First-principles data

HgCdS2 [P3m1] | HSE06 | calculated minimum direct band gap 1.18 eV | calculated E$_g$^SOC 1.16 eV
SrAgP [P6$_3$/mmc, #194] | HSE06 | calculated minimum direct band gap 0.89 eV
cristobalite-type BAsO4 [I-4] | HSE06 | calculated minimum direct band gap 7.24 eV | calculated E$_g$^SOC 6.85 eV
Cu2CdGeTe2S2 [C2] | r²SCAN | calculated minimum direct band gap 0.41 eV
Ge$_5$As$_2$Te$_8$ [P$\bar{3}$m1, #164] | HSE06 | calculated minimum direct band gap 0.34 eV
double perovskite Ca$_2$CrWO$_6$ | HSE06 | calculated minimum direct band gap 1.03 eV | mass density 6.06 g/cm^3 | ΔE vs. competing phases 59 meV atom⁻¹
Ba$_2$Sc$_2$O$_5$ [Pbam, #55] | HSE06 | calculated minimum direct band gap 4.34 eV
Sr$_2$WO$_5$ [Pnma, #62] | HSE06 | calculated minimum direct band gap 4.38 eV [expt.: Sr2WO5 (Pna21): band gap 4.0 eV (powder, UV-vis diffuse reflectance)]
Li$_4$Cr$_3$Ti$_3$V$_2$O$_{16}$ [Cm, #8] | HSE06 | calculated minimum direct band gap 2.09 eV
Cd$_7$P$_{10}$ [Fdd2, #43] | HSE06 | calculated minimum direct band gap 1.86 eV
CdI2-type MnI$_2$ | HSE06 | calculated minimum direct band gap 3.72 eV [expt.: MnI2 (P-3m1): band gap 4.4 eV (film, 1 layer, scanning tunnelling microscopy and spectroscopy)]
SrGaAlS4 [P4/nbm] | HSE06 | calculated minimum direct band gap 4.10 eV
SrTeO$_4$ [Pbcn, #60] | HSE06 | calculated minimum direct band gap 4.34 eV
chalcopyrite CdSiAs$_2$ | HSE06 | calculated minimum direct band gap 1.51 eV [expt.: band gap 1.6 eV]
ZnTiNb$_2$O$_8$ [C2/c, #15] | HSE06 | calculated minimum direct band gap 4.59 eV
SrAg$_2$SiSe$_4$ [I$\bar{4}$2m, #121] | HSE06 | calculated minimum direct band gap 1.65 eV
tetragonal AgInSe$_2$ | HSE06 | calculated minimum direct band gap 0.93 eV [expt.: band gap 1.2 eV (powder, optical band gap)]
GdBiSe3 [R3m] | HSE06 | calculated minimum direct band gap 1.53 eV
CuIn$_2$AsTe$_2$ [I$\bar{4}$m2, #119] | HSE06 | calculated minimum direct band gap 0.60 eV | calculated E$_g$^SOC 0.41 eV | mass density 5.78 g/cm^3 | ΔE vs. competing phases 3 meV atom⁻¹
chalcopyrite CdSnP$_2$ [I$\bar{4}$2d, #122] | HSE06 | calculated minimum direct band gap 1.14 eV | calculated E$_g$^SOC 1.13 eV [expt.: band gap 1.17 eV (chalcopyrite, direct, lowest interband transition A), band gap 1.17 eV (chalcopyrite, 298 K, direct)]
delafossite AgInO$_2$ [R$\bar{3}$m, #166] | HSE06 | calculated minimum direct band gap 2.52 eV [expt.: smallest direct gap 3.0 eV (3-layer polytype, powder, diffuse reflectance)]
orthorhombic LaLuO$_3$ | HSE06 | calculated minimum direct band gap 6.39 eV | calculated E$_g$^SOC 6.35 eV [expt.: optical gap 5.6 eV (at an unstated temperature, on a single crystal)]
cryolite-type Na$_3$CrF$_6$ | r2SCAN+U | calculated minimum direct band gap 4.23 eV
Ba$_8$Ti$_3$Nb$_4$O$_{24}$ [P3m1, #156] | HSE06 | calculated minimum direct band gap 3.56 eV
Cu$_2$SnSeS$_2$ [Cc, #9] | HSE06 | calculated minimum direct band gap 0.57 eV
Ag2MgSiTe4 [I-4] | HSE06 | calculated minimum direct band gap 1.77 eV | calculated E$_g$^SOC 1.55 eV
Sr$_5$Ge$_2$N$_6$ [C2/c, #15] | HSE06 | calculated minimum direct band gap 2.63 eV | calculated E$_g$^SOC 2.51 eV
Zn$_2$MnTa$_2$O$_8$ [C2/c, #15] | HSE06 | calculated minimum direct band gap 4.32 eV | mass density 7.44 g/cm^3 | ΔE vs. competing phases 9 meV atom⁻¹
CaGa$_2$O$_4$ [Pna2$_1$, #33] | HSE06 | calculated minimum direct band gap 4.87 eV | calculated E$_g$^SOC 4.86 eV
calcite-type TiBO$_3$ | r²SCAN | calculated minimum direct band gap 0.50 eV
ScSe$_2$ [C2/m, #12] | HSE06 | calculated minimum direct band gap 1.70 eV | calculated E$_g$^SOC 0.89 eV
CuGe$_{12}$Si$_{16}$P$_3$ [P1, #1] | HSE06 | calculated minimum direct band gap 0.80 eV